DFT results

gamma-MoC (P-6m2), at 15 GPa by r²SCAN -> ρ(300 K) 7.1 μΩ cm; vs lab value: MoC (hexagonal) at ambient pressure: resistivity = 50 μΩ cm
AlBN<sub>2</sub> (Pm) by rev-vdW-DF2 -> shortest B–X distance (X in the first shell) 1.377 Å, largest B–ligand distance in the first coordination shell 1.377 Å
NaNCO (R3m) by LAK -> calculated band-gap energy 4.75 eV
hexagonal lanthanum oxysulphide, external pressure of 6 GPa by PBEsol -> atomic volume 18.3 Å^3/atom; vs lab value: La2O2S (P-3m1) at ambient pressure: volume = 19.70 Å³/atom (diffraction)
ZnTe (F-43m), at 4.5 GPa by PBEsol -> Voigt–Reuss–Hill shear modulus 24.22 GPa, aggregate Young's modulus Y (VRH) 65.18 GPa, elastic stiffness constant C<sub>11</sub> 90.32 GPa, elastic stiffness constant C<sub>12</sub> 60.48 GPa, elastic stiffness constant C<sub>44</sub> 33.50 GPa; vs lab value: ZnTe (F-43m) at ambient pressure: shear modulus = 23.5 GPa, Young's modulus = 60 GPa (polycrystal, 298 K), C12 = 40.7 GPa (300 K), C44 = 31.2 GPa (300 K); ZnTe (cubic, F-43m) at ambient pressure: C11 = 71.3 GPa
thallium bismuth diselenide (TlBiSe<sub>2</sub>) (I4/mcm) by PBEsol -> calculated minimum direct band gap 0.526 eV
antifluorite dirubidium sulfide, (110) plane strained biaxially by -1.2% by HSE06 -> calculated minimum direct band gap 3.502 eV
indium monoantimonide-I by PBE -> incompressibility 37 GPa; vs lab value: bulk modulus = 46.6 GPa (300 K, from measured elastic constants)